Simulation summary

MACE-MPA-0 (machine-learned potential) run on CoNi5Al6 (P2/m) finished: V/N = 11.9 Å³ per atom
PBEsol run on ordered In0.4Ga0.2Al0.4P (R3m), biaxial ε_∥ = +0.5%, (10-10) plane finished: calculated energy gap = 1.01 eV
AM05 run on ScTaPt2 (Amm2) finished: calculated energy gap = 0.00 eV
PET-OMat-S (machine-learned potential) run on η2-AlCu (C2/m) finished: V/N = 14.0 Å³ per atom; vs experiment: volume = 14.03 Å³/atom (diffraction)
PBEsol run on ordered W0.5Mo0.5SSe, 2D slab finished: a-axis lattice constant = 3.204 angstrom, b lattice parameter = 5.547 angstrom, mean nearest-neighbour (NN) spacing = 2.434 angstrom, geometric thickness (center to center of the outermost atoms) = 3.370 angstrom, shortest center-to-vertex distance in the W coordination polyhedron = 2.400 angstrom, distance from W to its farthest first-shell neighbor = 2.520 angstrom
HSE06@PBE run on Rb3NbO8 (I-42m), cell parameters taken from K3NbO8 finished: calculated energy gap = 5.19 eV
PBEsol run on MgCdZnO3 (P-3m1), (11-20)-plane biaxial strain: +2%, cell clamped out of plane finished: mean nearest-neighbour (NN) spacing = 2.186 angstrom, shortest center-to-vertex distance in the Zn coordination polyhedron = 2.155 angstrom, distance from Zn to its farthest first-shell neighbor = 2.240 angstrom
PET-OMAD-S (machine-learned potential) run on PbBi2SnO6 (R32), under an applied pressure of 7.5 GPa finished: V/N = 15.1 Å³ per atom
PBEsol run on nickel orthosilicate spinel, without spin polarization finished: a-axis lattice constant = 7.996 angstrom, density = 5.443 g/cc, mean nearest-neighbour (NN) spacing = 1.774 angstrom; vs experiment: Ni2SiO4 (spinel, Fd-3m): a = 8.02 Å (high-pressure phase), density = 5.35 g/cm³
GW (G0W0 from PBE) run on rock-salt NaF (Fm-3m), +2% uniaxial strain along [110] finished: calculated min. direct gap = 10.26 eV; vs experiment: unstrained NaF (Fm-3m): band gap = 11.5 eV
r2SCAN run on NaMg4LaP4 (P2/m) (remark: doubtful: it includes the strain energy of another functional's geometry) finished: formation enthalpy = -1.03 eV/atom
PBE run on Ti5Nb2N7 (C2/m), ordering with C2/m symmetry, 33% of pairs unlike finished: density = 6.238 g/cc, mean nearest-neighbour (NN) spacing = 2.125 angstrom, a-axis lattice constant = 10.06 angstrom, b lattice parameter = 3.034 angstrom, unit cell dimension c = 9.161 angstrom, interaxial angle β in the conventional cell = 95.32 deg
PBE+D3(BJ) run on 8H-silicon carbide, biaxial ε_∥ = -0.75%, (0001) plane finished: electron effective mass m* = 0.37 m0; vs experiment: unstrained SiC (phase not stated): electron mass = 0.6 m_e (mean value)
r2SCAN run on barium manganese fluoride (BaMnF4) (Cmc2_1), ferromagnetic configuration (remark: doubtful) finished: calculated energy gap = 2.64 eV
revPBE run on nickel hydride (NiH) (Fm-3m) (remark: without LO-TO splitting) finished: highest phonon wavenumber at q = 0 (without LO–TO splitting) = 491 1/cm
r2SCAN run on W2Ni (Fm-3m) finished: D(E) averaged from about 0.2 eV below to about 0.2 eV above E_F = 1.155 states/eV per atom, mean Fermi velocity ⟨v_F⟩ = 4.057 10⁵ m/s